Hf<sub>4</sub>S<sub>3</sub>Se<sub>4</sub>Te [Pm], point defect V<sub>S</sub><sup>×</sup> (site 2 of 3), 24-atom cell by rVV10 (remark: doubtful: the moment doesn't fit the electron count, so bands are partly filled on this k-mesh) => net spin moment of the cell 1.507 μB, largest spin moment on one atom 0.177 μB
RuTiGe [Pnma], point defect V<sub>Ru</sub><sup>×</sup>, 24-atom cell, from the pure elements by HSE06 (remark: doubtful: it includes the strain energy of another functional's geometry) => formation energy 2.35 eV
BaSF [C2/m], point defect Cs<sub>Ba</sub>, 1 in 8 by HSE06 => calculated widest gap near the Fermi level 3.030 eV, calculated gap between filled and empty levels 0.389 eV, net spin moment of the cell 1 μB, largest spin moment on one atom 0.208 μB; vs measured: undoped BaSF (C2/m): band gap = 2.7 eV (optical reflectance)
Ni2Cu [C2/c], (110) surface, 10.7 Å film by HSE06 => calculated band gap 0.00 eV
AlIn<sub>5</sub>P<sub>2</sub>As<sub>4</sub> [P3m1], point defect V<sub>As</sub><sup>×</sup> (site 4 of 4), 48-atom cell by r2SCAN+rVV10 (remark: doubtful: the moment doesn't fit the electron count, so bands are partly filled on this k-mesh) => net spin moment of the cell 0.556 μB, largest spin moment on one atom 0.053 μB
ScGe<sub>3</sub> [Cmcm], (001)-oriented surface, 7.6 Å film by SevenNet-l3i5 (machine-learned potential) => surface energy 0.85 J/m²
Au<sub>4</sub>ScCa, (110)-oriented film, about 10 Å thick, with Cu for the outermost Au by HSE06 => work function 3.23 eV
WCrCN [P3m1], point defect S<sub>N</sub>, 1 in 9 by HSE06 => density of states within about 0.4 eV of the Fermi level 0.375 states/eV per atom
AlIn<sub>3</sub>N<sub>2</sub>As<sub>2</sub> [Cm], point defect Sn<sub>In</sub> (next to 1 N), 1 in 12 by r2SCAN => density of states within about 0.4 eV of the Fermi level 0.102 states/eV per atom
Ga<sub>2</sub>CuRu [P4/mmm], (110)-oriented surface, 8.8 Å film by TM => calculated band gap 0.00 eV
Al<sub>2</sub>In<sub>3</sub>P<sub>2</sub>As<sub>3</sub> [Imm2], point defect As<sub>i</sub><sup>×</sup>, 30-atom cell by PBEsol (remark: doubtful) => net spin moment of the cell 0.491 μB, largest spin moment on one atom 0.075 μB
AlPtLu [Pnma], (100)-oriented surface, 10.0 Å film by MACE-MPA-0 (machine-learned potential) => surface energy 1.32 J/m²
Al<sub>4</sub>MoTi [I-4m2] by HSE06 => density of states within about 0.4 eV of the Fermi level 0.432 states/eV per atom
W3ReSe8 [Imm2], P substituting for Se (site 4 of 4), 1 in 16 by PET-OMAD-S (machine-learned potential) (remark: doubtful: it includes the strain energy of another functional's geometry) => substitution energy 0.21 eV
Y6In5Ga [Cmmm], (100) surface, 7.8 Å film by HSEsol => calculated band gap 0.00 eV
HgPd [P2<sub>1</sub>3], (001)-oriented surface, 13.0 Å film by MS-PBEl => work function 4.42 eV
Mg<sub>6</sub>SiO<sub>8</sub> [Fm-3m], point defect Al<sub>Mg</sub>, 1 in 12 by HSE06 => substitution energy 3.55 eV
Mn<sub>2</sub>BaGe<sub>2</sub> [I4/mmm], (101)-oriented surface, 7.7 Å film by HISS => magnetic moment 1.36 μB per atom
ZnRu<sub>5</sub>Nb<sub>4</sub> [P4/mmm], (110)-oriented surface, 4.4 Å film by PBEsol => work function 4.57 eV
AlCuPtTi [F-43m], (110)-oriented surface, 8.6 Å film by PBEsol => work function 4.41 eV
CoSi<sub>4</sub> [P3<sub>1</sub>21], point defect Sn<sub>Si</sub> (site 2 of 3), 1 in 24 by PBEsol => density of states within about 0.4 eV of the Fermi level 0.240 states/eV per atom
ScYK<sub>2</sub>Te<sub>4</sub> [P2/m], point defect V<sub>Y</sub><sup>×</sup>, 32-atom cell by r2SCAN (remark: doubtful: the moment doesn't fit the electron count, so bands are partly filled on this k-mesh) => net spin moment of the cell 2.15 μB, largest spin moment on one atom 0.331 μB
Ni<sub>5</sub>PtCoFe [P4/mmm], point defect Pb<sub>Pt</sub>, 1 in 4 by r2SCAN => density of states within about 0.4 eV of the Fermi level 0.787 states/eV per atom, spin polarisation near the Fermi level -62.26 %, net spin moment of the cell 34.47 μB, largest spin moment on one atom 3.167 μB
Ir<sub>4</sub>YSr [F-43m], point defect Y<sub>Ir</sub><sup>×</sup>, 24-atom cell by PBEsol => density of states within about 0.4 eV of the Fermi level 0.716 states/eV per atom